[DFT (PBEsol)] ordered Ta0.75Nb0.25N (Pmm2, no. 25): unit-cell parameter a = 2.927 Å, unit-cell edge length b = 5.736 Å, lattice constant c = 5.069 Å, D_calc = 13.50 g/cm3, average nearest-neighbor distance ⟨d_NN⟩ = 2.211 Å
[hybrid DFT (HSE06)] delafossite silver gallium oxide (R-3m, no. 166): unit-cell parameter a = 2.997 Å, lattice constant c = 18.56 Å, D_calc = 7.230 g/cm3, average nearest-neighbor distance ⟨d_NN⟩ = 2.022 Å, average distance d_avg from Ga to the 6 nearest atoms = 1.997 Å; vs measured: a = 2.989, c = 18.534 Å (3-layer polytype, powder)
[hybrid DFT (HSE06)] AuCs2Cl (Cmcm, no. 63): unit-cell parameter a = 5.030 Å, unit-cell edge length b = 27.52 Å, lattice constant c = 5.043 Å, D_calc = 4.740 g/cm3, average nearest-neighbor distance ⟨d_NN⟩ = 3.366 Å, shortest bond length from Cs to its first coordination sphere = 3.448 Å
[DFT (r2SCAN)] Pt2Nb (Immm, no. 71), -1.6% biaxial strain in the (001) plane: unit-cell parameter a = 2.762 Å, unit-cell edge length b = 3.907 Å, lattice constant c = 8.637 Å, D_calc = 17.21 g/cm3, average nearest-neighbor distance ⟨d_NN⟩ = 2.762 Å, shortest bond length from Nb to its first coordination sphere = 2.762 Å; vs measured: Pt2Nb (Immm): a = 2.801, b = 3.951, c = 8.459 Å (diffraction, on the paper's own axes)
[DFT (r2SCAN)] Pd3TiSc2 (Cmmm, no. 65): unit-cell parameter a = 4.542 Å, unit-cell edge length b = 14.32 Å, lattice constant c = 3.195 Å, D_calc = 7.305 g/cm3, average nearest-neighbor distance ⟨d_NN⟩ = 2.703 Å
[DFT (r2SCAN)] ordered Cd0.5Zn0.5S (I-42d, no. 122): unit-cell parameter a = 5.661 Å, lattice constant c = 11.12 Å, D_calc = 4.511 g/cm3, average nearest-neighbor distance ⟨d_NN⟩ = 2.391 Å, average distance d_avg from Cd to the 4 nearest atoms = 2.540 Å
[DFT (r2SCAN)] CoTa2 (I4/mcm, no. 140): unit-cell parameter a = 6.078 Å, lattice constant c = 4.969 Å, D_calc = 15.23 g/cm3, average nearest-neighbor distance ⟨d_NN⟩ = 2.559 Å, average distance d_avg from Co to the 10 nearest atoms = 2.574 Å; vs measured: a = 6.116, c = 4.969 Å (diffraction)
[DFT (r2SCAN)] SrBaK2I6 (R3, no. 146): unit-cell parameter a = 8.751 Å, lattice constant c = 22.90 Å, D_calc = 3.492 g/cm3, average nearest-neighbor distance ⟨d_NN⟩ = 3.354 Å, average distance d_avg from K to the 6 nearest atoms = 3.559 Å
[DFT (r2SCAN)] InZnAgLa (F-43m, no. 216): unit-cell parameter a = 7.127 Å, D_calc = 7.833 g/cm3, average nearest-neighbor distance ⟨d_NN⟩ = 3.086 Å
[DFT (PBEsol)] ordered Ta0.6Nb0.4N (P-6m2, no. 187): unit-cell parameter a = 2.928 Å, lattice constant c = 14.33 Å, D_calc = 12.46 g/cm3, average nearest-neighbor distance ⟨d_NN⟩ = 2.213 Å
[DFT (r2SCAN)] ordered HgSe0.8Te0.2 (R3m, no. 160): unit-cell parameter a = 4.428 Å, lattice constant c = 54.25 Å, D_calc = 7.822 g/cm3, average nearest-neighbor distance ⟨d_NN⟩ = 2.689 Å, shortest bond length from Se to its first coordination sphere = 2.655 Å, maximum first-shell Se–neighbour separation r_max = 2.699 Å
[DFT (r2SCAN)] Ta2O5 (C2/m): unit-cell parameter a = 8.446 Å, unit-cell edge length b = 6.765 Å, lattice constant c = 5.603 Å, average nearest-neighbor distance ⟨d_NN⟩ = 1.867 Å, lattice angle β of the conventional cell = 130.0 degrees, shortest bond length from O to its first coordination sphere = 1.841 Å
[DFT (r2SCAN)] wurtzite ZnS (P63mc): unit-cell parameter a = 3.806 Å, lattice constant c = 6.245 Å, D_calc = 4.130 g/cm3, average nearest-neighbor distance ⟨d_NN⟩ = 2.334 Å, average distance d_avg from Zn to the 4 nearest atoms = 2.335 Å; vs measured: a = 3.81, c = 6.26 Å (wurtzite), density 4.089 g/cm³ (wurtzite 2H, X-ray density)
[DFT (r2SCAN)] AuAgIn4 (P4/mmm): unit-cell parameter a = 4.666 Å, lattice constant c = 6.569 Å, D_calc = 8.873 g/cm3, average nearest-neighbor distance ⟨d_NN⟩ = 2.852 Å
[HSE06+D3] C3ClN (P2_1/m, no. 11): unit-cell parameter a = 5.077 Å, unit-cell edge length b = 6.262 Å, lattice constant c = 5.992 Å, D_calc = 1.498 g/cm3, average nearest-neighbor distance ⟨d_NN⟩ = 1.266 Å, lattice angle β of the conventional cell = 95.88 degrees
[DFT (r2SCAN)] Al3Ga4P4As3 (R3m, no. 160): unit-cell parameter a = 3.925 Å, lattice constant c = 67.34 Å, D_calc = 3.929 g/cm3, average nearest-neighbor distance ⟨d_NN⟩ = 2.388 Å
[r2SCAN+D3(BJ)] laitakarite (Bi4Se3), +3% biaxial strain in the (0001) plane: unit-cell parameter a = 4.396 Å, lattice constant c = 39.17 Å, D_calc = 8.151 g/cm3, average nearest-neighbor distance ⟨d_NN⟩ = 2.973 Å, shortest bond length from Se to its first coordination sphere = 2.912 Å, maximum first-shell Se–neighbour separation r_max = 3.106 Å; vs measured: unstrained Bi4Se3 (laitakarite type, R-3m): a = 4.27, c = 39.97 Å
[DFT (r2SCAN)] Hf5CN4 (I4/m, no. 87), at 6 GPa: unit-cell parameter a = 7.150 Å, lattice constant c = 4.509 Å, D_calc = 13.84 g/cm3, average nearest-neighbor distance ⟨d_NN⟩ = 2.243 Å, average distance from the C site to its 6 nearest neighbors = 2.242 Å
[DFT (r2SCAN)] Rh3Pt3Au2Zn4 (I4/mmm): unit-cell parameter a = 4.209 Å, lattice constant c = 19.63 Å, D_calc = 14.80 g/cm3, average nearest-neighbor distance ⟨d_NN⟩ = 2.618 Å, shortest bond length from Rh to its first coordination sphere = 2.575 Å, maximum first-shell Rh–neighbour separation r_max = 3.026 Å
[DFT (r2SCAN)] chalcopyrite magnesium silicon phosphide: unit-cell parameter a = 5.722 Å, lattice constant c = 10.19 Å, D_calc = 2.276 g/cm3, average nearest-neighbor distance ⟨d_NN⟩ = 2.326 Å, average distance d_avg from Mg to the 4 nearest atoms = 2.545 Å; vs measured: a = 5.72, c = 10.12 Å (chalcopyrite, 298 K), density 2.3 g/cm³ (chalcopyrite, 298 K, X-ray)
[hybrid DFT (HSE06)] MgCdSnS3 (Cm): unit-cell parameter a = 6.721 Å, unit-cell edge length b = 3.881 Å, lattice constant c = 9.604 Å, D_calc = 4.661 g/cm3, average nearest-neighbor distance ⟨d_NN⟩ = 2.713 Å, average distance d_avg from S to the 6 nearest atoms = 2.757 Å
[DFT (r2SCAN)] RbKBr2F2 (Cmcm), -1.5% biaxial strain in the (100) plane: unit-cell parameter a = 5.643 Å, unit-cell edge length b = 19.22 Å, lattice constant c = 5.504 Å, D_calc = 3.586 g/cm3, average nearest-neighbor distance ⟨d_NN⟩ = 2.487 Å, shortest bond length from F to its first coordination sphere = 2.437 Å
[DFT (r2SCAN)] ordered GaP0.6Sb0.4 (R3m, no. 160): unit-cell parameter a = 4.051 Å, lattice constant c = 49.69 Å, D_calc = 4.833 g/cm3, average nearest-neighbor distance ⟨d_NN⟩ = 2.428 Å, shortest bond length from P to its first coordination sphere = 2.348 Å, maximum first-shell P–neighbour separation r_max = 2.447 Å
[DFT (r2SCAN)] MnSr2O2Cl2 (I4/mmm, no. 139), +1.6% uniaxial strain along [001]: unit-cell parameter a = 4.144 Å, lattice constant c = 15.38 Å, D_calc = 4.190 g/cm3, average nearest-neighbor distance ⟨d_NN⟩ = 2.440 Å, shortest bond length from Mn to its first coordination sphere = 2.072 Å, maximum first-shell Mn–neighbour separation r_max = 2.072 Å; vs measured: unstrained MnSr2O2Cl2 (I4/mmm): a = 4.092, c = 14.938 Å (150 K, neutron powder diffraction)
[DFT (r2SCAN)] GeSi11 (Pmm2, no. 25): unit-cell parameter a = 3.860 Å, unit-cell edge length b = 11.59 Å, lattice constant c = 5.451 Å, D_calc = 2.600 g/cm3, average nearest-neighbor distance ⟨d_NN⟩ = 2.357 Å
[DFT (r2SCAN)] Bi4O7 (P-1, no. 2): unit-cell parameter a = 6.766 Å, unit-cell edge length b = 7.005 Å, lattice constant c = 7.817 Å, D_calc = 9.158 g/cm3, average nearest-neighbor distance ⟨d_NN⟩ = 2.131 Å, shortest bond length from Bi to its first coordination sphere = 2.061 Å; vs measured: a = 6.725, b = 6.995, c = 7.796 Å (295 K, synchrotron and neutron powder diffraction, on the paper's own axes)
[DFT (r2SCAN)] ScMgNO (P4/mmm, no. 123), at 12 GPa: unit-cell parameter a = 3.057 Å, lattice constant c = 4.290 Å, D_calc = 4.112 g/cm3, average nearest-neighbor distance ⟨d_NN⟩ = 2.145 Å, shortest bond length from Mg to its first coordination sphere = 2.145 Å, maximum first-shell Mg–neighbour separation r_max = 2.161 Å
[hybrid DFT (HSE06)] Na2AcYS4 (P2/m), at 1.5 GPa: unit-cell parameter a = 6.974 Å, unit-cell edge length b = 4.127 Å, lattice constant c = 7.178 Å, D_calc = 4.194 g/cm3, average nearest-neighbor distance ⟨d_NN⟩ = 2.828 Å, shortest bond length from Y to its first coordination sphere = 2.749 Å
[DFT (r2SCAN)] Al2Ru (I4/mmm, no. 139): unit-cell parameter a = 3.122 Å, lattice constant c = 8.437 Å, D_calc = 6.262 g/cm3, average nearest-neighbor distance ⟨d_NN⟩ = 2.584 Å, average distance d_avg from Ru to the 14 nearest atoms = 2.779 Å; vs measured: Al2Ru (Fddd): density 6.206 g/cm³ (X-ray)
[r2SCAN+D3(BJ)] AuN2Te (P-1, no. 2): unit-cell parameter a = 3.946 Å, unit-cell edge length b = 6.493 Å, D_calc = 5.609 g/cm3, average nearest-neighbor distance ⟨d_NN⟩ = 1.845 Å, average distance d_avg from Au to the 2 nearest atoms = 2.619 Å
[DFT (r2SCAN)] Al3NiRu2 (P-3m1, no. 164), at 7.5 GPa: unit-cell parameter a = 4.118 Å, lattice constant c = 5.025 Å, D_calc = 7.690 g/cm3, average nearest-neighbor distance ⟨d_NN⟩ = 2.491 Å, shortest bond length from Ru to its first coordination sphere = 2.481 Å, maximum first-shell Ru–neighbour separation r_max = 2.544 Å
[r2SCAN+D3(BJ)] I8BrCl3 (P1), -0.75% biaxial strain in the (100) plane: unit-cell parameter a = 7.260 Å, unit-cell edge length b = 7.247 Å, lattice constant c = 9.514 Å, D_calc = 4.148 g/cm3, average nearest-neighbor distance ⟨d_NN⟩ = 2.660 Å, shortest bond length from I to its first coordination sphere = 2.404 Å